Compound  Space group  System  Functional  Result  measured
Mg3Zn2O5  R-3m  +3% uniaxial strain along [0001]  MACE-MPA-0+D3(BJ) (machine-learned potential)  strain energy 7.345 meV/atom; σ<sub>uniaxial</sub> (tensile > 0) 8.264 GPa  -
ordered CdS<sub>0.75</sub>Te<sub>0.25</sub>  P3m1, No. 156  -  MACE-MPA-0 (machine-learned potential)  G<sub>VRH</sub> 13.13 GPa; polycrystalline Young's modulus (Hill) 35.76 GPa; elastic stiffness constant C<sub>11</sub> 59.92 GPa; elastic stiffness constant C<sub>12</sub> 35.94 GPa; elastic stiffness constant C<sub>13</sub> 31.28 GPa; elastic stiffness constant C<sub>33</sub> 72.67 GPa  -
cadmium mercury zinc sulfide Cd<sub>2</sub>HgZnS<sub>4</sub>  Cm, No. 8  -  PBE0  theoretical E<sub>g</sub> (direct) 2.053 eV  -
cubic KO<sub>3</sub>Ta  -  -  HSE06@PBE  theoretical bandgap energy 3.95 eV  band gap 3.5 eV (powder, diffuse reflectance)
HfSe<sub>2</sub>Te<sub>2</sub>V  -  ultrathin sheet, uniaxial strain ε<sub>xx</sub> = +2%, x ∥ shortest lattice vector  PBE  average DOS within approximately ±0.2 eV of the Fermi level 0.564 states/eV per atom; spin polarisation of the electronic states near the Fermi level 73.88 %; maximum atom-resolved spin moment 1.448 μ_B; strain energy 2.391 meV/atom; in-plane uniaxial stress (+ tensile, − compressive) 0.884 N/m  -
B<sub>3</sub>InP<sub>4</sub>  P-43m, No. 215  -  PET-MAD-S 1.6 (machine-learned potential)  K<sub>0</sub> 130 GPa  -
SnSiO4  Ima2  -  PBE  E<sub>f</sub> -1.97 eV/atom  -
TlGaSeTe  Fmmm  -  PBE  theoretical bandgap energy 0.24 eV  -
ordered Ga<sub>0.5</sub>Al<sub>0.5</sub>Sb  R3m, No. 160  -  PW91  average volume per atom 30.1 Å3/atom  -
Mn-Cu-Au-Sn compound Mn<sub>3</sub>CuAu<sub>2</sub>Sn<sub>2</sub>  Amm2, No. 38  -1% [100] uniaxial strain  PBE  average DOS within approximately ±0.2 eV of the Fermi level 0.712 states/eV per atom; spin polarisation of the electronic states near the Fermi level -33.10 %; maximum atom-resolved spin moment 3.332 μ_B; strain energy 0.206 meV/atom; σ<sub>uniaxial</sub> (tensile > 0) -0.726 GPa  -
yttrium aluminum silicide YAl<sub>2</sub>Si<sub>2</sub>  P-3m1, No. 164  -  WC  E<sub>f</sub> -0.41 eV/atom  -
Na2Zn2SiSe  P4mm  +1.5% biaxial strain in the (001) plane  PBEsol  lattice parameter a 4.222 angstrom; cell parameter along the c axis 6.998 angstrom; theoretical density 3.777 g cm⁻³; average nearest-neighbor distance 2.683 angstrom; minimum distance from Se to its nearest neighbors 2.782 angstrom; maximum distance from Se to its first-shell neighbors 3.084 angstrom  -
beryllium zinc telluride BeZn<sub>3</sub>Te<sub>4</sub>  Cm, No. 8  Cm site ordering, fraction of unlike pairs = 46%  MACE-MPA-0 (machine-learned potential)  energy relative to the Cm ordering with 42% unlike pairs -4.206 meV/atom  -
Ti7NiSi8  Cm  -3% biaxial strain in the (001) plane  rVV10  theoretical bandgap energy 0.00 eV  -
Si3Ge2Sn  P3m1  -  PBE  average DOS within approximately ±0.2 eV of the Fermi level 0.072 states/eV per atom  -
ZrWC2  Pmm2  -  PBE  K<sub>0</sub> 257 GPa  -